Calculated properties

Q: What does DFT-r2SCAN give for CaSn(CO3)2 in P2_1/c, #14?
A: The volume is 13.6 Å³/atom.

Task: estimate the r2SCAN+rVV10 result for half-Heusler TiPtSb.
Answer: volume 20.0 Å³/atom

Task: estimate the DFT-r2SCAN result for Cd3ZnO4 in R-3m, #166.
Answer: volume 12.2 Å³/atom

Q: What does DFT-r2SCAN give for BaBe3O4 in P-62c, #190?
A: The volume is 10.8 Å³/atom.

Task: estimate the DFT-r2SCAN result for Ti3Mo in Fm-3m, #225.
Answer: volume 16.5 Å³/atom

Task: estimate the DFT-r2SCAN result for SrPdBi2 in I4/mmm, #139 (no spin).
Answer: volume 28.7 Å³/atom

Measurements on Ca2AlF7 (Pnma) find a volume of 12.84 Å³/atom (diffraction).
Task: estimate the DFT-r2SCAN result for Ca2AlF7 in Pnma, #62.
Answer: volume 12.8 Å³/atom

Q: What does r2SCAN+rVV10 give for Cu2SnPS4F in P2_12_12_1, #19?
A: The volume is 18.7 Å³/atom.

Q: What does DFT-r2SCAN give for SrInAlO4 in Pnma?
A: The volume is 14.6 Å³/atom.

Task: estimate the DFT-r2SCAN result for FeIn2Te4 in Cm, #8.
Answer: volume 34.5 Å³/atom

Q: What does r2SCAN+rVV10 give for CdAu2GeTe4 in I-4, #82?
A: The volume is 31.0 Å³/atom.

Q: What does r2SCAN+rVV10 give for LaHfSbO5 in P2, #3?
A: The volume is 14.8 Å³/atom.

Task: estimate the DFT-r2SCAN result for HgIn2GeAs4 in Pmn2_1, #31.
Answer: volume 26.9 Å³/atom

Task: estimate the DFT-r2SCAN result for V2Be17 in R-3m.
Answer: volume 8.5 Å³/atom

Experiment gives BiVO4 (Pbcn) a volume of 13.51 Å³/atom (diffraction).
Task: estimate the DFT-r2SCAN result for BiVO4 (bismuth vanadate) in Ama2, #40.
Answer: volume 17.8 Å³/atom

Q: What does DFT-r2SCAN give for NbMn2AlC2 in P6_3/mmc, #194?
A: The volume is 11.5 Å³/atom.

Experimentally, KPO3 (Pnma) has a volume of 17.11 Å³/atom (diffraction).
Task: estimate the r2SCAN+rVV10 result for KPO3 in Pbcm.
Answer: volume 13.5 Å³/atom

Task: estimate the DFT-r2SCAN result for La2ScN3 in P2_1/m, #11.
Answer: volume 16.3 Å³/atom

Q: What does DFT-PBEsol give for TiTa2V2C4As in P6_3/mmc, #194?
A: The volume is 11.0 Å³/atom.

Q: What does DFT-r2SCAN give for Pt2Au2ZrO5 in R3m, #160?
A: The volume is 14.1 Å³/atom.

Task: estimate the DFT-r2SCAN result for anti-Ruddlesden–Popper Ca4As2O.
Answer: volume 22.6 Å³/atom

Q: What does r2SCAN+U+rVV10 give for CoSn2O2F3 in P2_1/c, #14?
A: The volume is 15.0 Å³/atom.

Q: What does DFT-r2SCAN give for TaMo4C in P4/nmm, #129?
A: The volume is 14.2 Å³/atom.

Task: estimate the DFT-r2SCAN result for TaGa2Ge2 in P4mm, #99.
Answer: volume 18.8 Å³/atom

Q: What does r2SCAN+U+rVV10 give for BiGaO3 in Pca21?
A: The volume is 13.6 Å³/atom.

Q: What does HSE06+D3 give for ScSn2SbS6 in Pc, #7?
A: The volume is 22.2 Å³/atom.

Q: What does r2SCAN+rVV10 give for YNbPd2Se5 in P4/mmm, #123?
A: The volume is 20.0 Å³/atom.

Task: estimate the DFT-r2SCAN result for fcc praseodymium trihydride.
Answer: volume 10.3 Å³/atom

Q: What does r2SCAN+rVV10 give for RaTe3 in P4bm, #100?
A: The volume is 36.0 Å³/atom.

Q: What does DFT-r2SCAN give for Zr2TaBC2 in C2/m, #12?
A: The volume is 12.6 Å³/atom.

Task: estimate the DFT-r2SCAN result for Ge2TaO6 in P21/c.
Answer: volume 10.1 Å³/atom

Q: What does DFT-r2SCAN give for ZnVN2 in I-42d, #122?
A: The volume is 11.4 Å³/atom.